DFT results

Within DFT-PBEsol, KO6SrZr2 (P4/mmm) is found to have a volume of 14 A^3/atom. Within rev-vdW-DF2, CdSSeZn (P-6m2) is found to have a volume of 20 A^3/atom. Within DFT-PBEsol, BaC3Ca2N6 (C2/m) is found to have a volume of 16 A^3/atom. Within DFT-PBEsol, Ba4SiGeS4Se4 (Pm) is found to have a volume of 28 A^3/atom. La2Al3Ga (Pmm2) was studied in r²SCAN+D3(BJ), where its volume equals 25 A^3/atom. Within PET-OMat-S (machine-learned potential), Cd3GaIn2Sr2Zn2 (C2) (remark: doubtful: it relaxed to a cell whose proportions differ from the given one's by over 8%) is found to have a volume of 25 A^3/atom. Within DFT-PBEsol, Ag2Ca (Imma) (+1.5% biaxial strain in the (010) plane) is found to have a volume of 23 A^3/atom. Measurements on unstrained Ag2Ca (Imma) find a volume of 23.05 Å³/atom (diffraction). Cu3GaZr2 (R-3m) was studied in DFT-PBEsol, where its volume equals 15 A^3/atom. stannic sulfide (SnS2) (I4/mcm) was studied in DFT-PBEsol, where its volume equals 22 A^3/atom. Within HISS, C4SiTiW2 (P3m1) is found to have a volume of 12 A^3/atom. Within MS-B86bl, RhSn2 (I4/mcm) is found to have a volume of 20 A^3/atom. When it is measured, the volume is 19.37 Å³/atom (diffraction). Within revTPSS, ZrSiC2 (P3m1) (at 5 GPa) is found to have a volume of 13 A^3/atom. B4NbTi (Pmma) (2 + 2 superlattice) was studied in optPBE-vdW, where its volume equals 9 A^3/atom. GaMg2Ti (P4/mmm) was studied in vdW-DF3-opt2, where its volume equals 18 A^3/atom. Co6NbTi (P4/mmm) was studied in DFT-PBEsol, where its volume equals 12 A^3/atom. Within r²SCAN0, O3Pb2Zn (Immm) is found to have a volume of 15 A^3/atom. Within HSE06+D3, Cl6Mo (P-31m) (at 2 GPa) is found to have a volume of 23 A^3/atom. Within DFT-PBEsol, wurtzite zinc monosulfide (P63mc) (at 2 GPa) is found to have a volume of 19 A^3/atom. Experiment gives ZnS (P63mc) at ambient pressure a volume of 19.81 Å³/atom (diffraction). InMg3Pt2 (P4/mmm) was studied in SG4, where its volume equals 18 A^3/atom. Within vdW-DF-cx, spinel cadmium indium oxide (Fd-3m) (+1% uniaxial strain along [001]) is found to have a volume of 14 A^3/atom. In the lab, unstrained CdIn2O4 (Fd-3m) shows a volume of 13.75 Å³/atom (diffraction). AlAuLiSc (F-43m) was studied in DFT (LDA), where its volume equals 16 A^3/atom. HgMgSe2 (I-42d) (+2% uniaxial strain along [001]) was studied in DFT-PBEsol, where its volume equals 27 A^3/atom. Within DFT-HSE06, CuHfTaZr (I4/mmm) is found to have a volume of 19 A^3/atom. Ag3NaS4Ti (P-43m) was studied in MACE-MPA-0 (machine-learned potential), where its volume equals 25 A^3/atom. Within DFT-PBEsol, CGe4Si (P3m1) (+1.5% uniaxial strain along [1-100]) is found to have a volume of 19 A^3/atom. Sc3SiC (Pm-3m) was studied in DFT-r2SCAN, where its volume equals 17 A^3/atom. Within HISS, Ag4AuNi (P4/mmm) is found to have a volume of 16 A^3/atom. Cu2Ga2GeO6 (C2/m) (at 9 GPa) was studied in optPBE-vdW, where its volume equals 11 A^3/atom. Within r²SCAN+SOC, BaCaCu2Zn2 (P-3m1) is found to have a volume of 23 A^3/atom. Within MACE-MPA-0 (machine-learned potential), O3RuTi (R-3) (remark: doubtful: it relaxed to a cell whose proportions differ from the given one's by over 8%) is found to have a volume of 11 A^3/atom. Within DFT-r2SCAN, BaBr6LaNa (P3) is found to have a volume of 31 A^3/atom. Within DFT-HSE06, Au2GaSnSr (Imm2) is found to have a volume of 23 A^3/atom.